Calculated properties

As measured, Rb2O (Fm-3m) has a volume of 25.52 Å³/atom (diffraction). rMS-RPBEl gives antifluorite rubidium oxide a volume per atom of 28.5 A^3/atom.

PET-OMAD-S (machine-learned potential) predicts that RuAl2 (space group Fddd) has a volume per atom of 13.7 A^3/atom.

DFT-PBEsol gives monoclinic TlAsP2Se6 (space group #4) a volume per atom of 25.7 A^3/atom.

DFT-PBEsol gives monoclinic Al2BNP2 (space group #8) a volume per atom of 13.8 A^3/atom.

When unstrained SnO2 (P42/mnm) is measured, the volume is 11.92 Å³/atom (diffraction). DFT-HSE06 gives α-PbO2-type SnO2 (space group Pbcn) (-2.4% uniaxial strain along [001]) a volume per atom of 11.7 A^3/atom.

WC predicts that VRhTe (space group F-43m) has a volume per atom of 18.8 A^3/atom.

DFT-r2SCAN predicts that tetragonal ordered AlSb0.5P0.5 (space group #122) (pressure: 1 GPa) has a volume per atom of 25.4 A^3/atom.

DFT-r2SCAN gives tetragonal Rb2ZrBr5Cl (space group #107) a volume per atom of 33.9 A^3/atom.

DFT-PBEsol gives Th4N2Sb2SO (space group C222) a volume per atom of 22.1 A^3/atom.

vdW-DF2 gives trigonal ordered Ga0.875Al0.125Se (space group #156) a volume per atom of 28.0 A^3/atom.

r2SCAN+rVV10 gives rhombohedral InSbS2 (space group #160) a volume per atom of 25.6 A^3/atom.

DFT-PBEsol gives trigonal Mn6O (space group #162) a volume per atom of 9.8 A^3/atom.

rVV10 predicts that TiTa2SnS8 (space group P2/m) has a volume per atom of 21.3 A^3/atom.

DFT-PBEsol gives W2InC (space group P63/mmc) a volume per atom of 14.4 A^3/atom.

DFT-PBEsol predicts that tetragonal Tl2TeO2F4 (space group #87) has a volume per atom of 17.7 A^3/atom.

DFT (LDA) gives monoclinic Ba2AlSiP (space group #11) a volume per atom of 30.2 A^3/atom.